First-principles data

We ran r2SCAN+D3 on orthorhombic Al2W3O12 (remark: D3 may have made this false; without LO-TO splitting) and found that its highest optical phonon frequency at Γ is 1063 cm⁻¹.
We ran r2SCAN+D4 on sylvanite AgAuTe4 (remark: without LO-TO splitting) and found that its highest optical phonon frequency at Γ is 172 cm⁻¹. As measured, AgAuTe4 (P2/c) has a highest zone-centre phonon of 158 cm⁻¹ (300 K, polarized Raman).
When scheelite-type BaMoO4 (space group I41/a) is calculated with HSE06+D3 (remark: without LO-TO splitting), the highest optical phonon frequency at Γ is 946 cm⁻¹. Experiment gives BaMoO4 (I41/a) a highest zone-centre phonon of 892 cm⁻¹ (spontaneous Raman).
When ilmenite NiTiO3 (space group R-3, rhombohedral) is calculated with r2SCAN+U, harmonic (remark: without LO-TO splitting), the highest optical phonon frequency at Γ is 706 cm⁻¹. Measurements on NiTiO3 (R-3) find a highest zone-centre phonon of 705 cm⁻¹ (powder, Raman spectroscopy).
We ran BEEF-vdW on Li2ZrF6 (space group P-31m, trigonal) (remark: without LO-TO splitting) and found that its highest optical phonon frequency at Γ is 548 cm⁻¹.
When monoclinic BiMnO3 (space group C2/c, monoclinic) is calculated with r2SCAN (remark: without LO-TO splitting), the highest optical phonon frequency at Γ is 549 cm⁻¹. As measured, it has a highest zone-centre phonon of 637 cm⁻¹ (at 300 K, by Raman spectroscopy, on a single crystal).
When Ruddlesden-Popper Sr2TiO4 (space group I4/mmm, tetragonal) is calculated with r2SCAN+D3 (remark: without LO-TO splitting), the highest optical phonon frequency at Γ is 571 cm⁻¹. Experiment gives Sr2TiO4 (I4/mmm) a highest zone-centre phonon of 578 cm⁻¹ (powder, Raman).
When 3C-SiC (space group F-43m, cubic) is calculated with HSE06 (remark: without LO-TO splitting), the highest optical phonon frequency at Γ is 810 cm⁻¹. In the lab, SiC (F-43m) shows a highest zone-centre phonon of 797.5 cm⁻¹ (3C (zinc blende), 292 K, FTIR reflectance).
We ran RPBE on anatase TiO2 (space group I41/amd) (remark: without LO-TO splitting) and found that its highest optical phonon frequency at Γ is 581 cm⁻¹. When it is measured, the highest zone-centre phonon is 639 cm⁻¹ (anatase, powder, Raman).
When rock-salt MnO (space group Fm-3m) is calculated with rVV10 (remark: without LO-TO splitting), the highest optical phonon frequency at Γ is 261 cm⁻¹. When it is measured, the highest zone-centre phonon is 267 cm⁻¹ (295 K, infrared reflectivity).
We ran r2SCAN, harmonic on 3R-LaCuO2 (remark: without LO-TO splitting) and found that its highest optical phonon frequency at Γ is 651 cm⁻¹. Measurements on LaCuO2 (R-3m) find a highest zone-centre phonon of 652 cm⁻¹ (3-layer polytype, powder, Raman).
We ran r2SCAN+rVV10 on Ti2AlC MAX phase (remark: without LO-TO splitting) and found that its highest optical phonon frequency at Γ is 655 cm⁻¹.
We ran LDA on Y3Al5O12 garnet (remark: without LO-TO splitting) and found that its highest optical phonon frequency at Γ is 868 cm⁻¹. Measurements on Y3Al5O12 (Ia-3d) find a highest zone-centre phonon of 857 cm⁻¹ (garnet, powder, 300 K, Raman spectroscopy).
When rock-salt NbC is calculated with HSE06 (remark: without LO-TO splitting), the highest optical phonon frequency at Γ is 547 cm⁻¹. As measured, it has a zone-centre TO phonon of 17 THz (zone-centre optical mode, TO and LO not distinguished).
We ran PBEsol on Mg3Al2Si3O12 (space group Ia-3d) (remark: without LO-TO splitting) and found that its highest optical phonon frequency at Γ is 1038 cm⁻¹.
We ran revPBE on Ca12Al14O33 (space group I-4, tetragonal) (remark: without LO-TO splitting) and found that its highest optical phonon frequency at Γ is 875 cm⁻¹.
We ran vdW-DF2 on rutile ZnF2 (space group P42/mnm) (remark: without LO-TO splitting) and found that its highest optical phonon frequency at Γ is 477 cm⁻¹. Measurements on it find a highest zone-centre phonon of 522 cm⁻¹ (rutile, B2g Raman).
We ran r2SCAN+D3 on CdCl2 (space group R-3m) (remark: without LO-TO splitting) and found that its highest optical phonon frequency at Γ is 232 cm⁻¹.
When HgCr2S4 (space group Fd-3m, cubic) is calculated with vdW-DF-cx (remark: without LO-TO splitting), the highest optical phonon frequency at Γ is 376 cm⁻¹.
When cubic TlI is calculated with vdW-DF2 (remark: without LO-TO splitting), the highest optical phonon frequency at Γ is 24 cm⁻¹. When it is measured, the zone-centre TO phonon is 52 cm⁻¹ (CsCl type).
When chalcopyrite ZnGeP2 (space group I-42d) is calculated with PET-OMat, harmonic, on a structure that the potential relaxed and DFT didn't (remark: without LO-TO splitting), the highest optical phonon frequency at Γ is 378 cm⁻¹. When it is measured, the highest zone-centre phonon is 399 cm⁻¹ (optical phonon spectroscopy).
When wurtzite CdS (space group P63mc) is calculated with revTPSS (remark: without LO-TO splitting), the highest optical phonon frequency at Γ is 285 cm⁻¹. In experiments on CdS (F-43m), the highest zone-centre phonon is 246 cm⁻¹ (film, 4.1 nm, 100 K, in situ resonant Raman).
When Be (space group P6_3/mmc, hexagonal) is calculated with r2SCAN, harmonic (remark: without LO-TO splitting), the highest optical phonon frequency at Γ is 709 cm⁻¹.
When spinel ZnFe2O4 is calculated with HSE06 (remark: without LO-TO splitting), the highest optical phonon frequency at Γ is 679 cm⁻¹. Experimentally, ZnFe2O4 (Fd-3m) has a highest zone-centre phonon of 647 cm⁻¹ (spinel, 300 K, Raman spectroscopy).
We ran PET-OMAD, harmonic, on a structure that the potential relaxed and DFT didn't on wurtzite BeO (remark: without LO-TO splitting) and found that its highest optical phonon frequency at Γ is 863 cm⁻¹. Experimentally, BeO (P63mc) has a highest zone-centre phonon of 1097 cm⁻¹ (bromellite, Raman).
We ran B3LYP on alpha-CsCl (remark: without LO-TO splitting) and found that its highest optical phonon frequency at Γ is 70 cm⁻¹. Experiment gives CsCl (Pm-3m) a highest zone-centre phonon of 101 cm⁻¹ (film, far-infrared transmission).
We ran PBE on Ti3AlC2 (space group P63/mmc) (remark: without LO-TO splitting) and found that its highest optical phonon frequency at Γ is 654 cm⁻¹. Experimentally, it has a highest zone-centre phonon of 658 cm⁻¹ (Raman scattering).
When 312 MAX phase Ti3GeC2 is calculated with LAK (remark: without LO-TO splitting), the highest optical phonon frequency at Γ is 672 cm⁻¹. Experimentally, Ti3GeC2 (P63/mmc) has a highest zone-centre phonon of 664 cm⁻¹ (highest Raman-active mode, A1g, Raman spectroscopy).
We ran HSEsol on spinel ZnGa2O4 (space group Fd-3m) (remark: without LO-TO splitting) and found that its highest optical phonon frequency at Γ is 732 cm⁻¹. As measured, it has a highest zone-centre phonon of 714 cm⁻¹ (Raman).
When zircon-type ScPO4 (space group I41/amd) is calculated with optB86b-vdW (remark: without LO-TO splitting), the highest optical phonon frequency at Γ is 1048 cm⁻¹.
When schafarzikite (FeSb2O4) is calculated with r2SCAN+D4 (remark: without LO-TO splitting), the highest optical phonon frequency at Γ is 713 cm⁻¹. In experiments on it, the highest zone-centre phonon is 709 cm⁻¹ (polarised Raman).
We ran revPBE+D3 on C (space group Fd-3m, cubic) (remark: without LO-TO splitting) and found that its highest optical phonon frequency at Γ is 1314 cm⁻¹. When it is measured, the highest zone-centre phonon is 1331 cm⁻¹ (diamond, Raman).